Relaxed structures from a DFT study of interstitial Mn in NbO2 (I41/a)

They can include metastable forms and reference structures, such as a clean host or a free molecule. Learned potentials proposed many of the starting structures, and made any amorphous part.

A periodic cell (1 Mn, 32 Nb and 64 O atoms, charge +3, net moment 2 μB), relaxed in DD-RSH-CAM with forces of up to 0.11 eV/Å left:
97
Lattice="-6.8629 -6.8629 -2.9952 -6.8629 6.8629 -2.9952 0 0 -11.981" pbc="T T T"
Nb -11.87 -1.436 -16.694
O -12.049 0.456 -16.277
Nb -8.654 -1.358 -15.011
O -10.212 1.729 -15.003
O -7.03 -5.142 -14.928
O -10.556 -1.609 -14.941
O -7.018 1.922 -14.783
O -6.672 4.994 -14.791
Nb -8.693 1.489 -13.68
Nb -8.548 -4.968 -13.62
Nb -5.132 -1.929 -13.615
O -4.993 3.232 -13.551
O -12.104 0.266 -13.504
O -5.148 0.275 -13.473
O -8.672 3.712 -13.536
O -5.17 -3.779 -13.439
O -8.601 -3.034 -13.411
Mn -6.841 3.449 -13.413
O -8.635 -0.429 -13.27
Nb -5.154 1.656 -12.194
Nb -1.921 -1.667 -12.142
O -7.228 1.926 -12.125
O -6.419 4.926 -12.102
O -7.231 -5.085 -11.967
O -10.65 -1.769 -11.956
O -6.567 -1.752 -11.966
O -9.986 1.688 -11.997
O -3.142 1.759 -11.985
O -3.79 -1.683 -11.941
Nb -11.885 1.71 -11.888
Nb -8.421 -1.79 -11.781
Nb -5.308 -5.096 -11.695
O -5.179 0.368 -10.653
O -8.592 -0.274 -10.564
O -8.543 3.752 -10.572
O -8.659 -3.176 -10.48
O -1.665 -0.264 -10.458
O -12.075 0.219 -10.491
O -5.112 3.038 -10.525
O -5.202 -3.659 -10.41
Nb -8.581 1.807 -10.354
Nb -5.139 4.911 -10.405
Nb -5.179 -1.583 -10.236
O -6.784 -1.678 -9.053
Nb -1.674 -1.623 -9.102
O -7.108 -5.134 -9.016
O -10.685 -1.709 -9.022
O -3.62 -1.691 -8.952
O -3.148 1.641 -9.009
O -7.054 1.68 -9.027
O -10.081 1.774 -8.997
O -6.551 5.097 -9.012
Nb -8.724 -1.708 -8.875
Nb -5.03 1.354 -8.95
Nb -5.197 -1.575 -7.687
O -11.999 0.38 -7.698
Nb -8.574 1.824 -7.666
O -5.179 -3.63 -7.538
O -8.594 -3.244 -7.512
O -1.691 -0.317 -7.498
O -8.555 -0.191 -7.474
O -5.175 3.025 -7.491
Nb -5.183 4.908 -7.521
O -8.551 3.751 -7.397
Nb -11.996 -1.565 -7.255
O -5.135 0.371 -7.269
Nb -1.755 1.612 -7.309
Nb -5.293 -5.133 -6.251
Nb -8.404 -1.735 -6.235
O -7.183 -5.092 -5.999
O -3.749 -1.752 -5.992
Nb -1.891 -1.769 -5.968
O -10.364 -1.666 -5.999
O -6.505 -1.743 -5.959
Nb -11.867 1.387 -6.017
O -10.001 1.662 -5.956
O -7.198 1.745 -5.963
O -3.244 1.715 -5.991
O -6.529 5.114 -5.969
Nb -8.466 5.164 -5.762
Nb -5.327 1.726 -5.718
O -8.53 -0.341 -4.685
Nb -1.722 1.576 -4.65
O -5.153 -3.829 -4.486
O -8.524 -2.993 -4.462
O -5.18 0.19 -4.456
O -1.698 -0.351 -4.446
O -5.11 3.254 -4.437
O -8.575 3.654 -4.444
Nb -8.507 -4.903 -4.326
Nb -5.163 -1.931 -4.327
Nb -8.595 1.61 -4.254
Nb -4.926 1.712 -3.133
O -3.641 -1.744 -3.019
O -6.654 -1.681 -2.94
O -3.042 1.716 -2.945
O -1.632 -0.161 -1.478

A periodic cell (1 Mn, 32 Nb and 64 O atoms, charge +3, net moment 2 μB), relaxed in DD-RSH-CAM with forces of up to 0.17 eV/Å left:
97
Lattice="-6.8629 -6.8629 -2.9952 -6.8629 6.8629 -2.9952 0 0 -11.981" pbc="T T T"
Nb -11.865 -1.417 -16.699
O -12.047 0.463 -16.278
Nb -8.654 -1.37 -15.016
O -10.213 1.728 -15.003
O -7.028 -5.144 -14.931
O -10.557 -1.612 -14.947
O -7.025 1.866 -14.808
O -6.671 5.047 -14.818
Nb -8.699 1.472 -13.68
Nb -8.547 -4.971 -13.621
Nb -5.13 -1.931 -13.613
O -12.098 0.271 -13.497
O -5.133 0.252 -13.477
O -5.023 3.232 -13.545
O -8.657 3.719 -13.531
O -5.167 -3.787 -13.445
O -8.602 -3.033 -13.419
Mn -6.848 3.457 -13.416
O -8.64 -0.436 -13.274
Nb -5.146 1.62 -12.184
Nb -1.925 -1.66 -12.15
O -7.233 1.878 -12.111
O -6.413 4.983 -12.08
O -7.231 -5.082 -11.965
O -10.649 -1.765 -11.952
O -6.569 -1.757 -11.967
O -9.985 1.686 -11.999
O -3.139 1.754 -11.988
O -3.791 -1.689 -11.937
Nb -11.881 1.709 -11.883
Nb -8.423 -1.786 -11.784
Nb -5.308 -5.099 -11.689
O -8.594 -0.282 -10.559
O -5.174 0.35 -10.645
O -8.533 3.749 -10.565
O -8.663 -3.174 -10.484
O -1.677 -0.261 -10.459
O -12.074 0.219 -10.488
O -5.118 3.027 -10.525
O -5.201 -3.662 -10.409
Nb -8.575 1.803 -10.358
Nb -5.14 4.905 -10.414
Nb -5.181 -1.595 -10.229
Nb -1.68 -1.592 -9.067
O -7.104 -5.131 -9.012
O -10.688 -1.711 -9.022
O -6.789 -1.689 -9.048
O -3.147 1.646 -9.006
O -7.053 1.675 -9.026
O -10.077 1.764 -9
O -6.549 5.098 -9.008
Nb -8.728 -1.709 -8.872
O -3.628 -1.688 -8.944
Nb -5.029 1.357 -8.946
Nb -5.202 -1.573 -7.683
O -12 0.385 -7.699
Nb -8.573 1.824 -7.668
O -5.173 -3.628 -7.536
O -8.597 -3.249 -7.505
O -1.687 -0.293 -7.48
O -8.553 -0.193 -7.478
O -5.174 3.027 -7.49
Nb -5.184 4.912 -7.528
O -8.55 3.753 -7.419
Nb -11.991 -1.556 -7.255
O -5.137 0.376 -7.269
Nb -1.756 1.638 -7.301
Nb -5.293 -5.131 -6.251
Nb -8.402 -1.734 -6.237
O -7.185 -5.09 -5.999
Nb -1.89 -1.764 -5.977
O -10.36 -1.666 -5.998
O -6.503 -1.743 -5.956
O -3.746 -1.748 -5.99
Nb -11.863 1.397 -6.018
O -9.996 1.667 -5.961
O -7.202 1.746 -5.966
O -3.249 1.718 -5.988
O -6.525 5.116 -5.971
Nb -8.465 5.164 -5.768
Nb -5.329 1.73 -5.72
O -8.527 -0.345 -4.688
Nb -1.722 1.582 -4.651
O -5.148 -3.825 -4.486
O -8.526 -2.995 -4.463
O -1.7 -0.352 -4.454
O -5.174 0.193 -4.462
O -5.118 3.254 -4.43
O -8.569 3.655 -4.441
Nb -8.506 -4.905 -4.326
Nb -5.16 -1.927 -4.329
Nb -8.599 1.605 -4.261
Nb -4.927 1.707 -3.132
O -3.64 -1.75 -3.021
O -6.652 -1.687 -2.944
O -3.044 1.721 -2.943
O -1.644 -0.159 -1.488

A periodic cell (32 Nb and 64 O atoms), relaxed in HSE06 with forces of up to 0.18 eV/Å left:
96
Lattice="-6.8629 -6.8629 -2.9952 -6.8629 6.8629 -2.9952 0 0 -11.981" pbc="T T T"
O -12.005 0.175 -16.521
Nb -8.737 -1.704 -15.096
O -7.057 -5.128 -14.985
O -10.624 -1.723 -14.96
O -10.111 1.692 -14.927
O -7.057 1.78 -14.931
Nb -5.125 -1.51 -13.668
Nb -5.149 4.988 -13.696
Nb -8.604 1.905 -13.6
O -5.137 -3.606 -13.481
O -8.55 -3.092 -13.462
O -8.585 -0.27 -13.492
O -12.03 0.38 -13.466
O -8.593 3.777 -13.498
O -5.137 0.413 -13.44
Nb -12.049 -1.497 -13.342
O -5.147 3.034 -13.255
Nb -5.307 -5.159 -12.226
Nb -8.399 -1.651 -12.167
Nb -1.837 -1.674 -12.206
O -7.198 -5.116 -11.953
O -10.531 -1.683 -12.013
O -6.517 -1.67 -11.974
O -3.736 -1.675 -11.989
O -9.978 1.748 -11.963
O -7.216 1.656 -11.997
O -6.523 5.153 -12.017
O -3.251 1.72 -11.944
Nb -8.447 5.166 -11.774
Nb -5.324 1.666 -11.722
O -5.104 -3.807 -10.683
O -8.631 -3.012 -10.668
Nb -11.998 -1.526 -10.666
Nb -1.704 1.593 -10.604
O -8.597 -0.392 -10.531
O -1.693 -0.283 -10.506
O -5.206 3.114 -10.493
O -8.555 3.584 -10.506
O -5.154 0.253 -10.447
O -12.012 0.406 -10.449
Nb -8.604 -4.994 -10.254
Nb -5.118 -1.879 -10.267
Nb -8.612 1.559 -10.274
O -3.531 -1.706 -9.053
O -6.987 -5.001 -8.975
Nb -5.028 -4.806 -8.979
O -6.721 -1.867 -9.032
O -10.625 -1.765 -8.995
O -7.055 1.653 -9.041
O -3.09 1.751 -9.004
O -6.652 5.144 -8.961
Nb -8.717 -2.003 -8.936
O -10.093 1.624 -8.95
Nb -4.991 1.715 -8.836
Nb -8.602 -5.109 -7.707
Nb -5.123 -1.889 -7.714
O -8.55 -0.398 -7.551
O -5.159 0.154 -7.561
Nb -8.544 1.687 -7.614
O -5.187 3.239 -7.498
O -8.556 3.678 -7.527
O -1.686 -0.178 -7.428
O -12.049 0.261 -7.427
O -5.089 -3.838 -7.261
O -8.578 -3.086 -7.307
Nb -5.286 1.686 -6.244
Nb -1.872 -1.741 -6.142
O -7.192 -5.162 -6.019
O -10.418 -1.691 -6.009
O -6.501 -1.718 -6.015
O -3.779 -1.732 -5.968
O -9.936 1.686 -6.002
O -7.212 1.666 -5.96
O -3.338 1.685 -5.95
Nb -8.413 5.179 -5.984
O -6.524 5.194 -5.985
Nb -5.335 -5.205 -5.752
Nb -8.43 -1.655 -5.841
Nb -11.829 1.722 -5.838
O -5.211 3.065 -4.68
O -8.607 3.672 -4.657
O -8.54 -3.185 -4.557
O -1.715 -0.306 -4.56
O -5.182 -3.772 -4.491
O -8.551 -0.175 -4.511
Nb -5.165 -1.494 -4.365
O -5.184 0.378 -4.445
Nb -8.579 1.772 -4.267
Nb -5.139 4.997 -4.264
O -3.651 -1.701 -3.05
O -6.662 -1.696 -2.971
O -3.165 1.812 -2.999
Nb -5.018 2.079 -2.989
O -6.746 5.104 -2.97
O -1.741 -0.17 -1.67
Nb -1.738 1.735 -1.267

A periodic cell (32 Nb and 64 O atoms), relaxed in DD-RSH-CAM with forces of up to 0.18 eV/Å left:
96
Lattice="-6.8629 -6.8629 -2.9952 -6.8629 6.8629 -2.9952 0 0 -11.981" pbc="T T T"
O -12.006 0.179 -16.517
Nb -8.735 -1.705 -15.082
O -7.065 -5.132 -14.977
O -10.618 -1.723 -14.96
O -10.104 1.69 -14.924
O -7.06 1.774 -14.931
Nb -5.123 -1.518 -13.666
Nb -5.152 4.994 -13.694
Nb -8.601 1.895 -13.597
O -5.134 -3.613 -13.482
O -8.583 -0.286 -13.472
O -12.025 0.375 -13.461
O -8.59 3.764 -13.493
O -8.547 -3.085 -13.448
O -5.133 0.403 -13.437
Nb -12.04 -1.494 -13.336
O -5.146 3.031 -13.261
Nb -5.303 -5.157 -12.22
Nb -1.839 -1.681 -12.192
Nb -8.394 -1.664 -12.141
O -7.191 -5.121 -11.953
O -10.533 -1.691 -12.01
O -6.516 -1.674 -11.974
O -3.733 -1.682 -11.987
O -7.21 1.656 -11.994
O -9.976 1.753 -11.959
O -6.528 5.15 -12.007
O -3.242 1.719 -11.941
Nb -8.45 5.161 -11.77
Nb -5.322 1.663 -11.728
O -5.104 -3.811 -10.671
Nb -12.003 -1.538 -10.668
O -8.629 -3.005 -10.644
Nb -1.704 1.587 -10.596
O -8.595 -0.386 -10.523
O -1.696 -0.284 -10.499
O -5.202 3.091 -10.495
O -8.553 3.587 -10.501
O -5.153 0.26 -10.448
O -12.01 0.395 -10.448
Nb -5.119 -1.88 -10.261
Nb -8.609 1.565 -10.27
Nb -8.599 -5.01 -10.248
O -3.532 -1.716 -9.051
O -6.986 -4.999 -8.971
Nb -5.03 -4.82 -8.976
O -6.714 -1.87 -9.029
O -10.622 -1.769 -8.992
O -7.061 1.65 -9.033
O -3.093 1.748 -8.996
O -6.647 5.138 -8.969
Nb -8.722 -1.978 -8.92
O -10.083 1.622 -8.948
Nb -4.99 1.708 -8.83
Nb -8.597 -5.126 -7.708
Nb -5.125 -1.888 -7.71
O -8.553 -0.405 -7.555
O -5.153 0.156 -7.556
Nb -8.542 1.702 -7.607
O -5.185 3.233 -7.496
O -8.557 3.679 -7.521
O -1.687 -0.192 -7.421
O -12.05 0.265 -7.429
O -5.092 -3.842 -7.263
O -8.581 -3.079 -7.31
Nb -5.28 1.687 -6.238
Nb -1.877 -1.743 -6.133
O -7.188 -5.169 -6.015
O -10.423 -1.695 -6.004
O -6.507 -1.719 -6.007
O -3.777 -1.738 -5.964
O -9.939 1.684 -5.998
O -7.209 1.664 -5.963
Nb -8.416 5.176 -5.964
O -6.534 5.187 -5.986
O -3.332 1.689 -5.946
Nb -5.335 -5.21 -5.762
Nb -8.433 -1.666 -5.834
Nb -11.828 1.717 -5.837
O -5.207 3.063 -4.668
O -1.713 -0.317 -4.555
O -8.604 3.667 -4.644
O -5.183 -3.796 -4.494
O -8.545 -3.188 -4.547
O -8.551 -0.184 -4.509
Nb -5.168 -1.491 -4.363
O -5.181 0.37 -4.445
Nb -8.577 1.76 -4.267
Nb -5.14 4.999 -4.257
O -3.656 -1.708 -3.056
O -6.654 -1.7 -2.97
O -3.169 1.808 -3.001
Nb -5.016 2.07 -2.986
O -6.744 5.102 -2.966
O -1.741 -0.176 -1.655
Nb -1.736 1.731 -1.263

A periodic cell (1 Mn, 32 Nb and 64 O atoms, charge +7, net moment 4 μB), relaxed in HSE06 with forces of up to 0.20 eV/Å left:
97
Lattice="-6.8629 -6.8629 -2.9952 -6.8629 6.8629 -2.9952 0 0 -11.981" pbc="T T T"
O -12.004 0.126 -16.444
O -7.062 1.719 -14.953
O -10.637 -1.832 -14.918
O -10.125 1.731 -14.931
Nb -8.675 -1.703 -14.826
Nb -8.515 -5.178 -13.687
Nb -5.082 -1.649 -13.654
Nb -8.59 1.828 -13.683
Nb -5.128 4.999 -13.674
Nb -12.071 -1.598 -13.534
O -11.944 0.259 -13.489
O -5.125 0.32 -13.46
O -5.159 -3.627 -13.434
O -8.508 -3.25 -13.421
O -8.758 -0.194 -13.366
O -5.124 3.026 -13.424
O -8.569 3.778 -13.416
Nb -5.286 -5.186 -12.182
Nb -1.868 -1.723 -12.156
O -10.668 -1.917 -12.096
Nb -8.326 -1.745 -12.115
O -6.496 -1.619 -12.001
O -7.214 1.707 -12.013
Nb -5.324 1.687 -11.971
O -3.189 1.674 -11.983
O -10.092 1.964 -11.992
O -6.491 5.042 -11.958
O -7.199 -5.221 -11.926
O -3.747 -1.671 -11.922
Mn -10.476 0.019 -11.661
O -5.223 -3.679 -10.686
O -8.727 -0.238 -10.561
O -8.63 -3.099 -10.508
O -1.609 -0.338 -10.466
O -5.138 0.364 -10.478
O -12.039 0.533 -10.458
O -5.163 2.936 -10.486
Nb -8.577 -4.972 -10.373
O -8.534 3.823 -10.446
Nb -5.147 -1.744 -10.292
Nb -8.559 1.797 -10.281
O -10.683 -1.668 -9.06
O -6.781 -1.633 -9.103
Nb -1.666 -1.632 -9.064
O -7.051 -5.091 -9.025
Nb -5.168 -4.514 -8.962
O -3.044 1.628 -9.021
O -7.07 1.714 -8.99
O -10.094 1.787 -8.996
O -6.411 5.137 -8.989
O -3.576 -1.649 -8.937
Nb -4.946 1.672 -8.917
Nb -8.682 -1.655 -8.814
Nb -5.215 -1.735 -7.697
Nb -8.586 1.815 -7.653
O -8.621 -3.222 -7.499
O -1.622 -0.449 -7.464
O -12.012 0.282 -7.477
O -5.187 0.313 -7.545
O -5.108 2.999 -7.516
O -8.524 3.824 -7.547
O -8.644 -0.159 -7.436
Nb -5.218 5.003 -7.448
O -5.235 -3.675 -7.234
Nb -8.44 -1.699 -6.152
O -3.231 1.609 -6.078
O -7.234 -5.137 -6.033
O -10.496 -1.742 -5.971
O -6.552 -1.679 -5.969
O -3.783 -1.702 -6.03
Nb -1.944 -1.694 -5.96
O -9.972 1.741 -6.015
O -7.209 1.7 -5.997
O -6.558 5.136 -5.965
Nb -5.346 -5.285 -5.888
Nb -5.312 1.633 -5.826
Nb -11.87 1.692 -5.803
Nb -8.505 5.155 -5.788
Nb -1.746 1.667 -4.687
O -1.663 -0.352 -4.572
O -5.125 3.188 -4.601
O -5.145 -3.8 -4.499
O -8.581 -3.061 -4.486
O -8.605 -0.349 -4.455
O -5.142 0.156 -4.513
O -8.59 3.622 -4.535
Nb -8.584 -4.981 -4.348
Nb -5.19 -1.863 -4.339
Nb -8.605 1.578 -4.345
Nb -5.163 5.119 -4.308
Nb -5.002 1.679 -3.156
O -7.024 -5.165 -3.117
O -3.616 -1.724 -3.114
O -6.661 -1.707 -2.969
O -3.101 1.711 -3.025
O -6.658 5.088 -2.954
O -1.699 -0.201 -1.517

A periodic cell (1 Mn, 32 Nb and 64 O atoms, charge +3, net moment 4 μB), relaxed in HSE06 with forces of up to 0.11 eV/Å left:
97
Lattice="-6.8629 -6.8629 -2.9952 -6.8629 6.8629 -2.9952 0 0 -11.981" pbc="T T T"
Nb -11.905 -1.469 -16.707
O -12.06 0.439 -16.263
O -10.55 -1.595 -14.962
Nb -8.686 -1.34 -15.021
O -10.224 1.758 -15.008
O -7.031 -5.154 -14.95
O -7.037 1.799 -14.851
O -6.707 5.132 -14.863
Nb -8.69 1.483 -13.685
Nb -8.539 -4.886 -13.621
Nb -5.13 -1.926 -13.609
O -5.171 -3.808 -13.462
O -8.572 -3.02 -13.507
O -5.116 0.249 -13.484
O -12.067 0.267 -13.476
O -4.866 3.267 -13.545
O -8.713 3.825 -13.454
O -8.577 -0.399 -13.294
Mn -6.792 3.362 -13.221
Nb -1.908 -1.673 -12.16
Nb -5.136 1.649 -12.203
O -7.233 -5.134 -11.975
O -10.503 -1.751 -12.024
O -6.543 -1.746 -11.983
O -9.958 1.721 -11.989
O -3.134 1.749 -11.976
O -7.248 1.778 -12.018
O -6.543 5.079 -11.996
O -3.801 -1.683 -11.916
Nb -11.858 1.714 -11.886
Nb -8.435 -1.749 -11.765
Nb -5.3 -5.103 -11.686
O -5.202 0.367 -10.651
O -8.634 -3.293 -10.497
O -1.706 -0.27 -10.474
O -8.599 -0.194 -10.515
O -12.024 0.211 -10.471
O -5.119 3.029 -10.513
O -5.221 -3.65 -10.39
O -8.579 3.811 -10.435
Nb -8.563 1.811 -10.336
Nb -5.144 4.932 -10.32
Nb -5.21 -1.579 -10.241
Nb -8.761 -1.733 -9.155
Nb -1.697 -1.535 -9.119
O -7.086 -5.189 -9.002
Nb -5.019 1.367 -8.958
O -3.122 1.622 -9.012
O -7.043 1.707 -8.994
O -10.083 1.755 -8.967
O -6.636 5.115 -9.001
O -10.661 -1.71 -8.926
O -6.788 -1.679 -8.902
O -3.594 -1.637 -8.922
Nb -5.195 -1.553 -7.687
O -12.047 0.404 -7.686
Nb -8.575 1.65 -7.639
Nb -5.138 4.932 -7.63
O -5.15 -3.62 -7.534
O -8.577 -3.195 -7.543
O -1.703 -0.404 -7.465
O -8.558 -0.303 -7.504
O -5.127 3.032 -7.479
O -8.591 3.722 -7.513
Nb -12.022 -1.54 -7.269
O -5.167 0.399 -7.272
Nb -1.746 1.611 -7.3
Nb -5.274 -5.118 -6.247
Nb -8.427 -1.821 -6.186
O -7.192 -5.082 -6.013
O -6.522 -1.751 -5.964
O -10.372 -1.664 -6.037
O -3.752 -1.72 -6.007
Nb -11.866 1.385 -5.988
O -9.983 1.652 -5.988
O -3.248 1.685 -5.978
O -7.216 1.751 -5.986
O -6.556 5.118 -6.005
Nb -1.882 -1.818 -5.876
Nb -8.441 5.152 -5.769
Nb -5.327 1.754 -5.717
O -8.512 -0.345 -4.734
Nb -1.717 1.628 -4.649
O -5.15 -3.819 -4.495
O -8.534 -2.987 -4.526
O -1.71 -0.358 -4.543
O -5.181 0.212 -4.477
O -5.156 3.261 -4.43
O -8.597 3.639 -4.439
Nb -8.511 -4.954 -4.324
Nb -5.159 -1.917 -4.319
Nb -8.602 1.59 -4.263
Nb -4.945 1.723 -3.101
O -6.647 -1.684 -2.962
O -3.626 -1.75 -3.042
O -3.029 1.717 -2.979
O -1.686 -0.156 -1.502

A periodic cell (1 Mn, 32 Nb and 64 O atoms, charge +1, net moment 4 μB), relaxed in HSE06 with forces of up to 0.16 eV/Å left:
97
Lattice="-6.8629 -6.8629 -2.9952 -6.8629 6.8629 -2.9952 0 0 -11.981" pbc="T T T"
Nb -11.888 -1.373 -16.639
O -12.027 0.481 -16.481
O -7.005 -5.041 -14.955
O -10.591 -1.618 -14.956
Nb -8.676 -1.374 -15.015
O -10.218 1.668 -15.018
O -7.013 1.762 -14.875
Nb -5.153 -1.844 -13.694
Nb -8.68 1.427 -13.69
Nb -8.539 -4.936 -13.63
O -12.053 0.187 -13.495
O -5.111 0.265 -13.496
O -4.83 3.252 -13.52
O -8.725 3.694 -13.535
O -8.595 -3.058 -13.439
Mn -6.765 3.331 -13.442
O -5.159 -3.775 -13.263
O -8.634 -0.465 -13.265
Nb -5.144 1.666 -12.189
Nb -1.946 -1.674 -12.078
O -7.249 1.776 -12.062
O -6.511 5.027 -12.075
O -7.203 -5.13 -11.991
O -10.525 -1.823 -11.991
O -6.575 -1.755 -11.989
O -3.807 -1.677 -11.953
O -9.957 1.669 -12.004
O -3.122 1.715 -12.002
Nb -11.878 1.66 -11.879
Nb -5.304 -5.157 -11.691
Nb -8.444 -1.777 -11.71
O -5.214 0.331 -10.659
O -8.591 -0.306 -10.508
O -1.668 -0.255 -10.484
O -12.016 0.143 -10.48
O -5.134 2.994 -10.538
O -8.572 3.819 -10.516
O -5.168 -3.707 -10.422
O -8.616 -3.21 -10.434
Nb -8.572 1.914 -10.365
Nb -5.201 -1.612 -10.255
Nb -5.142 4.915 -10.335
Nb -1.702 -1.676 -9.198
O -7.014 -5.208 -9.038
O -10.697 -1.724 -9.008
O -6.769 -1.718 -9.019
O -3.583 -1.702 -8.951
Nb -5.034 1.331 -8.968
O -3.158 1.616 -9.012
O -10.059 1.725 -8.989
O -7.068 1.681 -9.04
O -6.663 5.137 -9.035
Nb -8.773 -1.719 -8.85
Nb -5.188 -1.599 -7.699
O -1.658 -0.377 -7.69
Nb -8.56 1.925 -7.658
Nb -5.181 4.889 -7.656
O -5.133 -3.674 -7.522
O -8.62 -3.26 -7.526
O -8.578 -0.186 -7.504
O -12.012 0.434 -7.488
O -5.198 2.987 -7.533
O -8.555 3.839 -7.519
Nb -12.015 -1.48 -7.335
O -5.229 0.356 -7.292
Nb -1.754 1.574 -7.262
Nb -8.395 -1.728 -6.253
Nb -5.265 -5.192 -6.238
O -7.153 -5.116 -6.015
O -6.523 -1.738 -5.98
O -10.467 -1.627 -6.02
O -3.712 -1.62 -6.018
Nb -1.847 -1.393 -5.971
O -3.345 1.718 -6.019
O -9.984 1.831 -5.972
O -7.221 1.767 -5.973
O -6.511 5.112 -5.979
Nb -5.302 1.755 -5.722
Nb -8.439 5.138 -5.72
O -5.093 -3.775 -4.709
O -8.594 -0.354 -4.722
Nb -1.713 1.554 -4.735
O -8.568 -3.016 -4.507
Nb -8.497 -4.918 -4.352
O -5.191 0.22 -4.441
O -5.15 3.276 -4.427
O -8.547 3.641 -4.395
Nb -5.129 -1.835 -4.27
O -1.644 -0.385 -4.301
Nb -8.595 1.572 -4.258
Nb -4.89 1.738 -3.111
Nb -4.992 -4.727 -2.997
O -6.736 -1.656 -2.973
O -3.538 -1.713 -3.009
O -3.006 1.675 -2.982
O -6.6 5.108 -2.893
O -1.602 -0.19 -1.466

A periodic cell (1 Mn, 32 Nb and 64 O atoms, charge +7, net moment 2 μB), relaxed in DD-RSH-CAM with forces of up to 0.13 eV/Å left:
97
Lattice="-6.8629 -6.8629 -2.9952 -6.8629 6.8629 -2.9952 0 0 -11.981" pbc="T T T"
O -11.981 0.139 -16.424
O -10.087 1.733 -14.956
O -7.045 1.712 -14.962
O -10.636 -1.812 -14.889
Nb -8.677 -1.722 -14.847
Nb -8.532 -5.188 -13.682
Nb -8.553 1.853 -13.707
Nb -5.15 5.008 -13.652
Nb -5.083 -1.652 -13.647
O -5.129 0.308 -13.452
O -5.159 -3.647 -13.412
O -8.538 -3.253 -13.414
O -8.751 -0.2 -13.39
O -5.131 3.035 -13.413
O -8.588 3.775 -13.421
O -11.827 0.392 -13.326
Nb -5.266 -5.186 -12.159
Nb -1.875 -1.72 -12.157
Nb -8.321 -1.756 -12.127
O -10.584 -1.776 -11.984
O -6.497 -1.63 -11.989
O -7.207 1.707 -12.026
O -3.189 1.686 -11.997
O -10.074 1.894 -11.974
O -6.543 5.123 -11.999
O -7.186 -5.231 -11.918
O -3.748 -1.681 -11.928
Mn -10.446 0.073 -11.946
Nb -5.315 1.688 -11.948
O -5.191 -3.693 -10.681
O -8.874 -0.189 -10.674
O -8.608 -3.118 -10.509
O -1.667 -0.329 -10.471
O -5.132 0.377 -10.482
O -11.943 0.51 -10.473
O -5.172 2.953 -10.485
Nb -5.205 5.161 -10.503
Nb -8.593 -4.978 -10.384
O -8.538 3.821 -10.448
Nb -5.145 -1.743 -10.279
Nb -8.573 1.796 -10.297
O -6.799 -1.599 -9.134
Nb -1.63 -1.629 -9.069
O -7.08 -5.111 -9.004
Nb -5.233 -4.569 -8.983
O -10.675 -1.687 -9.025
O -3.064 1.642 -9.012
O -7.079 1.697 -9.016
O -10.084 1.81 -8.997
O -6.376 5.15 -8.96
O -3.596 -1.676 -8.935
Nb -4.973 1.67 -8.872
Nb -8.68 -1.665 -8.814
Nb -5.223 -1.752 -7.708
Nb -8.58 1.802 -7.654
O -8.529 3.818 -7.558
O -8.617 -3.222 -7.516
O -1.654 -0.462 -7.457
O -12.014 0.282 -7.487
O -5.19 0.317 -7.532
O -5.119 3.017 -7.526
O -8.645 -0.166 -7.43
Nb -5.201 5.06 -7.407
O -5.231 -3.702 -7.273
Nb -8.449 -1.707 -6.157
O -7.214 -5.162 -6.051
O -3.239 1.62 -6.081
O -6.564 -1.699 -5.967
O -3.8 -1.725 -6.027
Nb -1.972 -1.711 -5.971
O -9.968 1.74 -6.016
O -7.195 1.701 -6.013
O -6.568 5.139 -5.955
Nb -5.323 -5.282 -5.896
O -10.508 -1.746 -5.949
Nb -5.302 1.646 -5.808
Nb -11.864 1.691 -5.798
Nb -8.511 5.146 -5.795
Nb -1.764 1.652 -4.666
O -1.691 -0.357 -4.59
O -5.135 3.188 -4.569
O -5.154 -3.808 -4.522
O -8.577 -3.075 -4.491
O -8.591 -0.354 -4.452
O -5.144 0.156 -4.511
O -8.576 3.628 -4.535
Nb -8.585 1.577 -4.364
Nb -8.571 -4.999 -4.338
Nb -5.2 -1.859 -4.332
Nb -5.167 5.126 -4.29
O -7.025 -5.168 -3.09
O -3.624 -1.74 -3.114
Nb -4.996 1.674 -3.136
O -6.661 -1.726 -2.959
O -3.095 1.712 -3.016
O -6.663 5.1 -2.938
O -1.704 -0.208 -1.53
